Formula, Symmetry, Case, Functional, Remark, Result, measured
Cs3CuF6, P-1, -, r²SCAN+D4, -, largest atomic spin magnetic moment 1.224 μB, -
orthorhombic Sr2CaWN4, Pmn21, "neutral point defect V(N) (site 1 of 3), simulation box of 32 atoms", HSE, doubtful: the result may have an error that comes from the set-up or the analysis, largest atomic spin magnetic moment 0.034 μB, -
triclinic CuV2O6, P-1, -, HSE, -, largest atomic spin magnetic moment 0.753 μB, "ordered moment = 0.7 μB (triclinic, for Cu, 0 K, powder neutron diffraction with NMR extrapolation)"
SrCuF4, I4/mcm, "neutral Cu vacancy, 24-atom cell", r²SCAN, -, largest atomic spin magnetic moment 1.226 μB, -
tetragonal Y2MnSe4, I41/amd, -, GGA-PBEsol, -, largest atomic spin magnetic moment 4.262 μB, -
α-CuGaO2, -, "point defect Zr(Cu), 25% Zr-doped", HSE, "doubtful: differences from other cells or methods may come from unequal k-meshes, smearings or other settings", largest atomic spin magnetic moment 0.791 μB, -
monoclinic SrAgCrTe3, P21/m, "(001) facet, slab thickness = 9.4 Å", optB88-vdW, -, largest atomic spin magnetic moment 3.627 μB, -
monoclinic MnGa2O4, C2/m, "(110) facet, slab thickness = 14.3 Å", r²SCAN+rVV10, not the ground state, largest atomic spin magnetic moment 4.361 μB, -
calcite-type FeBO3, R-3c, "Co substituting for Fe, 1 in 8", DD-RSH-CAM, -, largest atomic spin magnetic moment 4.435 μB, -
AlB2-type PuB2, P6/mmm, -, HSE, not the ground state, largest atomic spin magnetic moment 4.724 μB, -
tetragonal NiNbO4, I41md, "(110) facet, slab thickness = 9.3 Å", HISS, -, largest atomic spin magnetic moment 1.034 μB, -
orthorhombic Gd3GaO, C222, -, HSE, -, largest atomic spin magnetic moment 7.090 μB, -
rhombohedral Ag2RuBr6, R-3, -, rVV10+SOC, -, largest atomic spin magnetic moment 1.080 μB; highest atom-resolved orbital moment mL in absolute value 0.183 μB, -
monoclinic Tl2ReBr6, C2/m, "sheet, 2-layer slab", LDA, not the ground state, largest atomic spin magnetic moment 2.301 μB, -
trigonal MnS2O6F2, P-3, "neutral point defect V(S), simulation box of 33 atoms", rVV10, doubtful: the result may have an error that comes from the set-up or the analysis, largest atomic spin magnetic moment 2.611 μB, -
tetragonal Sr2CoTcO6, I4/m, "(100) facet, slab thickness = 5.5 Å", N12, not the ground state, largest atomic spin magnetic moment 2.260 μB, -
orthorhombic Mg2GeO4, Imma, "point defect Nb(Ge), 1 out of 4", r²SCAN, "doubtful: differences from other cells or methods may come from unequal k-meshes, smearings or other settings", largest atomic spin magnetic moment 0.518 μB, -
langasite Ba3Fe3Si2TaO14, -, -, r²SCAN+rVV10, not the ground state, largest atomic spin magnetic moment 3.871 μB, -
trigonal Sn2NiF6, P-3, "(10-10) facet, slab thickness = 5.1 Å", GGA-PBEsol, -, largest atomic spin magnetic moment 1.651 μB, -
monoclinic Na2Li2NpO5, Cm, "(010) facet, slab thickness = 4.5 Å", r²SCAN, -, largest atomic spin magnetic moment 1.238 μB, -
monoclinic H4MnSOCl2, C2, -, rev-vdW-DF2, -, largest atomic spin magnetic moment 4.435 μB, -
rhombohedral RaMoF6, R-3m, -, TASK, -, largest atomic spin magnetic moment 1.850 μB, -
trigonal TiMn2S6, P-3m1, -, HSE03, -, largest atomic spin magnetic moment 3.481 μB, -
A-type Ho2O3, -, -, HSEsol, not the ground state, largest atomic spin magnetic moment 3.940 μB, -